Calculated properties

When monoclinic Sc4InYN6 in Cm is calculated with PET-OMAD-S (machine-learned potential) (remark: without LO-TO splitting), the highest zone-center phonon is 627 cm⁻¹. We ran PET-OMat-S (machine-learned potential) on tetragonal MgHg2N2 in I4/mcm (remark: without LO-TO splitting) and found that its highest zone-center phonon is 624 cm⁻¹. We ran RPBE on tetragonal NaLuO2 in I41/amd (remark: without LO-TO splitting) and found that its highest zone-center phonon is 415 cm⁻¹. When PdPt3Ge2Si2 in Pm is calculated with SevenNet-0 (machine-learned potential) (remark: without LO-TO splitting), the highest zone-center phonon is 345 cm⁻¹. When Al3PAs2 in Imm2 (on the lattice of Ga3PAs2) is calculated with PET-OMAD-S (machine-learned potential) (remark: without LO-TO splitting), the highest zone-center phonon is 419 cm⁻¹. We ran MEAM (force field) on tetragonal MnFeCo6 in P4/mmm (remark: without LO-TO splitting) and found that its highest zone-center phonon is 274 cm⁻¹. We ran PET-MAD-S 1.6 (machine-learned potential) on trigonal ZrMoCN in P3m1 (remark: without LO-TO splitting) and found that its highest zone-center phonon is 625 cm⁻¹. When orthorhombic W3Re in Immm (under uniaxial strain of +1.5% in the [001] direction) is calculated with DFT (PBEsol) (remark: without LO-TO splitting), the highest zone-center phonon is 207 cm⁻¹. When ReSSe in P63mc is calculated with PBE+D3(BJ) (remark: without LO-TO splitting), the highest zone-center phonon is 359 cm⁻¹. When tetragonal PbTiO3 is calculated with PBEsol+U (remark: without LO-TO splitting), the highest zone-center phonon is 564 cm⁻¹. In the lab, PbTiO3 (P4mm) shows a highest zone-centre phonon of 626.8 cm⁻¹ (tetragonal perovskite, ceramic, 300 K, unpolarised Raman). We ran rigid-ion Morse (force field) on rhombohedral Mg2TiGeO6 in R3 (remark: without LO-TO splitting) and found that its highest zone-center phonon is 831 cm⁻¹. When orthorhombic MoNbSi4 in Amm2 is calculated with PET-MAD-S 1.6 (machine-learned potential) (remark: doubtful: it relaxed to a cell whose proportions differ from the given one's by over 8%; without LO-TO splitting), the highest zone-center phonon is 428 cm⁻¹. We ran DFT (PBEsol) on SnO2 in P3121 (remark: without LO-TO splitting) and found that its highest zone-center phonon is 752 cm⁻¹. Experiment gives SnO2 (rutile, P42/mnm) a highest zone-centre phonon of 782 cm⁻¹ (single crystal, B2g, Raman active). We ran MACE-MPA-0 (machine-learned potential) on rhombohedral MgZnO2 in R-3m (+2.4% isotropic strain within the (0001) plane) (remark: without LO-TO splitting) and found that its highest zone-center phonon is 492 cm⁻¹. We ran SevenNet-l3i5 (machine-learned potential) on hexagonal TiSe in P63/mmc (+1.2% isotropic strain within the (0001) plane) (remark: without LO-TO splitting) and found that its highest zone-center phonon is 195 cm⁻¹. When trigonal TaWMoN3 in P3m1 is calculated with PET-OMAD-S (machine-learned potential) (remark: without LO-TO splitting), the highest zone-center phonon is 541 cm⁻¹.